First-principles data

V6PN2 (P-31m), shear strain of +2.25% between the [11-20] and [1-100] directions; PBE; electronic density of states near the Fermi level (within about 0.2 eV) 0.724 states/eV per atom
SrCu2Sb2 (P4/nmm), -0.5% biaxial strain in the (001) plane; rev-vdW-DF2; electronic density of states near the Fermi level (within about 0.2 eV) 0.313 states/eV per atom; strain energy 0.147 meV/atom; ⟨σ∥⟩ (tension positive) -0.379 GPa
ZrVS4 (P-6m2), in the ZrMoS4 lattice; LDA (remark: doubtful); electronic density of states near the Fermi level (within about 0.2 eV) 0.495 states/eV per atom; electron spin polarization in an energy window around EF -35.06 %
Li2HgSn (F-43m); PBE (remark: doubtful); electronic density of states near the Fermi level (within about 0.2 eV) 0.118 states/eV per atom
NaCl-type lanthanum phosphide, shear strain of +3.6% between the [110] and [001] directions; PBE+D3 (remark: doubtful); electronic density of states near the Fermi level (within about 0.2 eV) 0.096 states/eV per atom
ZrGeSb (P4/nmm), shear strain of +4.5% between the [100] and [001] directions; LDA; electronic density of states near the Fermi level (within about 0.2 eV) 0.350 states/eV per atom
Pt6GeSi2 (P-6), P = 9 GPa; PBEsol; electronic density of states near the Fermi level (within about 0.2 eV) 0.214 states/eV per atom
Ag4AsF (R-3m); WC; electronic density of states near the Fermi level (within about 0.2 eV) 0.184 states/eV per atom
PtPdNi2 (Pmmm); WC; electronic density of states near the Fermi level (within about 0.2 eV) 1.544 states/eV per atom; mean magnitude of the group velocity on the Fermi surface 2.466 10⁵ m/s; electron spin polarization in an energy window around EF -63.69 %; largest atomic spin magnetic moment 0.778 Bohr magnetons
TiZn2 (Fd-3m); rev-vdW-DF2; electronic density of states near the Fermi level (within about 0.2 eV) 0.769 states/eV per atom; electron spin polarization in an energy window around EF -21.64 %; largest atomic spin magnetic moment 0.801 Bohr magnetons
Fe3Ag (Pm-3m); PBE; electronic density of states near the Fermi level (within about 0.2 eV) 1.133 states/eV per atom; electron spin polarization in an energy window around EF -71.83 %; C11 108.8 GPa; C12 132.7 GPa; C44 58.88 GPa; largest atomic spin magnetic moment 2.705 Bohr magnetons
Heusler MnCo2Ge; PBEsol; electronic density of states near the Fermi level (within about 0.2 eV) 0.321 states/eV per atom; mean magnitude of the group velocity on the Fermi surface 5.013 10⁵ m/s; electron spin polarization in an energy window around EF 97.59 %; largest atomic spin magnetic moment 2.905 Bohr magnetons [measured: ordered moment 3.25 μB (for Mn, XMCD)]
ordered Hf0.25Zr0.75N (R-3m), uniaxial [0001] strain of -1.5%; AM05; electronic density of states near the Fermi level (within about 0.2 eV) 0.291 states/eV per atom
NbMo (Pm-3m); r2SCAN; electronic density of states near the Fermi level (within about 0.2 eV) 0.571 states/eV per atom; mean magnitude of the group velocity on the Fermi surface 8.574 10⁵ m/s
MoTi (Pm-3m); SCAN; electronic density of states near the Fermi level (within about 0.2 eV) 1.700 states/eV per atom; mean magnitude of the group velocity on the Fermi surface 4.339 10⁵ m/s; C11 250.7 GPa; C12 162.2 GPa; C44 -7.58 GPa
RuCuTi2 (P4/mmm); rev-vdW-DF2; electronic density of states near the Fermi level (within about 0.2 eV) 0.972 states/eV per atom; mean magnitude of the group velocity on the Fermi surface 2.643 10⁵ m/s
CoNi2Cu (C2/m), (001) biaxial strain, ε = -1%; PBE; electronic density of states near the Fermi level (within about 0.2 eV) 1.018 states/eV per atom; mean magnitude of the group velocity on the Fermi surface 2.690 10⁵ m/s; electron spin polarization in an energy window around EF -66.54 %; largest atomic spin magnetic moment 1.699 Bohr magnetons
gold dioxide (R-3m); rev-vdW-DF2; electronic density of states near the Fermi level (within about 0.2 eV) 0.808 states/eV per atom; mean magnitude of the group velocity on the Fermi surface 2.236 10⁵ m/s; energy relative to the Fmmm phase (form 1) -87.92 meV/atom
C15 TaV2 (Fd-3m), uniaxial [111] strain of +1.6%; LDA; electronic density of states near the Fermi level (within about 0.2 eV) 1.266 states/eV per atom
Hf3S2Se3Te (P3m1), (0001) biaxial strain, ε = -1.2%; PBE+SOC; electronic density of states near the Fermi level (within about 0.2 eV) 0.158 states/eV per atom
B2 CoFe (Pm-3m); LDA; electronic density of states near the Fermi level (within about 0.2 eV) 0.835 states/eV per atom; mean magnitude of the group velocity on the Fermi surface 3.083 10⁵ m/s; electron spin polarization in an energy window around EF -68.46 %; largest atomic spin magnetic moment 2.565 Bohr magnetons [measured: ordered moment 3 μB (B2, for Fe, ordered alloy, approximate value, polarised neutron diffraction)]
ordered NbAs0.25P0.75 (Pmm2), (001) biaxial strain, ε = +2%; r2SCAN; electronic density of states near the Fermi level (within about 0.2 eV) 0.134 states/eV per atom; strain energy 14.29 meV/atom; ⟨σ∥⟩ (tension positive) 7.056 GPa
TaWNb2P4 (Amm2), in the TaWMo2P4 lattice; PBEsol; electronic density of states near the Fermi level (within about 0.2 eV) 0.290 states/eV per atom
inverse Heusler Fe2NiSi, P = 5 GPa; PBEsol; electronic density of states near the Fermi level (within about 0.2 eV) 1.009 states/eV per atom; mean magnitude of the group velocity on the Fermi surface 2.735 10⁵ m/s; electron spin polarization in an energy window around EF -50.29 %; largest atomic spin magnetic moment 2.425 Bohr magnetons